## SnSi₂O₆ (space group C2, monoclinic)
SevenNet-l3i5 (machine-learned potential) results
V/N: 15 Å³ per atom

## NbNO (space group I4₁md, tetragonal)
GGA-PBEsol results
V/N: 13 Å³ per atom
experiment: NbNO (P21/c): volume 10.65 Å³/atom (diffraction)

## Na₂Zn₃Te₄ (space group P4̄3m, cubic)
WC results
ΔE_f: -0.4 eV per atom

## Mg₃ZnSeS₃ (space group Pm3̄m, cubic)
GGA-PBEsol results
isotropic shear modulus μ (Hill approximation): 50.51 GPa
Hill Young's modulus E_H: 124.8 GPa
single-crystal elastic constant C11: 147.5 GPa
single-crystal elastic constant C12: 44.05 GPa
single-crystal elastic constant C44: 49.71 GPa

## AgCrS₂(112̄0) surface (space group R3m, rhombohedral), 6.9 Å film
vdW-DF-cx results
ionization potential: 4.9 eV

## PtNiSi₂(010) surface (space group Pmc2₁, orthorhombic), 11.7 Å film
GGA-PBEsol results
remark: doubtful: it includes the strain energy of another functional's geometry
surface formation energy: 2.4 J/m2

## InGa₃Al₂N₆ (space group P3m1, trigonal)
DFT-LDA results
computed maximum bandgap in the neighbourhood of the Fermi energy: 1.127 eV
computed HOMO-LUMO energy gap ΔE_HL: 1.127 eV

## alpha-MgCl₂ (space group R3̄m, rhombohedral), atomically thin sheet, 4 layers
HSE06@PBE results
computed energy band gap: 7.1 eV
experiment: bulk MgCl2 (R-3m): band gap 9.2 eV

## RhCu(112̄0) surface (space group P6̄m2, hexagonal), 5.3 Å film
GGA-PBE results
mean nearest-neighbour (NN) spacing: 2.550 angstrom
height difference between the highest and lowest nuclei in the film: 3.882 angstrom
smallest interatomic separation: 2.516 angstrom

## La₃YO₆ (space group P3m1, trigonal)
GGA-PBEsol results
a: 3.848 angstrom
lattice constant c: 11.95 angstrom

## YAlN₂(112̄0) surface (space group P3m1, trigonal), 3.4 Å film
PBE0@PBE results
ionization potential: 4.8 eV

## Al₅GaSb₂As₄ (space group P3m1, trigonal)
PET-OMAD-S (machine-learned potential) results
remark: doubtful: the cell and its end members may not have kept one structure
energy of mixing ΔE_mix (reference states: Ga₃SbAs₂ and Al₃SbAs₂, both in space group P3m1): 8.512 meV per atom

## theta-Al₂O₃(100) surface (space group C2/m, monoclinic), 5.8 Å film
MACE-MPA-0 (machine-learned potential) results
surface formation energy: 0.6 J/m2
experiment: Al2O3 (phase not stated): mean surface energy 0.9 J/m²

## K₅AuPAs (space group P6₃mc, hexagonal), neutral V_Au, 32-atom cell
DFT-LDA results
net spin magnetization integrated over the cell: 0.991 μ_B
maximum site-projected spin moment: 0.142 μ_B

## MgHgZnS₃(112̄0) surface (space group P3m1, trigonal), 7.9 Å film
DFT-LDA results
computed E_g^dir: 1.734 eV

## fergusonite LuTaO₄(010) surface (space group C2/c, monoclinic), 16.3 Å film
MACE-MPA-0 (machine-learned potential) results
surface formation energy: 1.3 J/m2

## Sr2HfZrO6 (space group I4/m), K substituting for Sr, 1 in 8
PET-OMat-S (machine-learned potential) results
substitution energy: 3.4 eV

## Ga₆Se₅S, atomically thin sheet
GGA-PBE results
mean nearest-neighbour (NN) spacing: 2.448 angstrom
thickness between the outermost atoms: 5.162 angstrom
a: 3.811 angstrom
unit-cell parameter b: 22.31 angstrom
average distance d_avg from Se to the 3 nearest atoms: 2.502 angstrom
average distance d_avg from S to the 3 nearest atoms: 2.381 angstrom

## macedonite (PbTiO₃), neutral Ti_Pb, 30-atom cell, from the pure elements
MACE-MPA-0+D3(BJ) (machine-learned potential) results
E_form: -1.7 eV

## Zr₂V₂GeSi (space group P4mm, tetragonal), neutral Vac_Ge, 24-atom cell, from the pure elements
r2SCAN+rVV10 results
E_form: 4.5 eV

## Cd₄SeTe₃(010) surface (space group Cm, monoclinic), 11.5 Å film
GGA-PBEsol results
remark: doubtful: it includes the strain energy of another functional's geometry
surface formation energy: 0.3 J/m2

## PtCu₄ (space group R3̄m, rhombohedral)
MACE-MPA-0 (machine-learned potential) results
ΔE_f: -0.1 eV per atom

## zinc-blende GaN(110) surface, 6.4 Å film
GGA-PBEsol results
surface formation energy: 1.9 J/m2

## Ti₂InN MAX phase, neutral V_Ti, 32-atom cell
DFT-LDA results
N(E) within ~0.4 eV of E_F: 0.451 states/eV per atom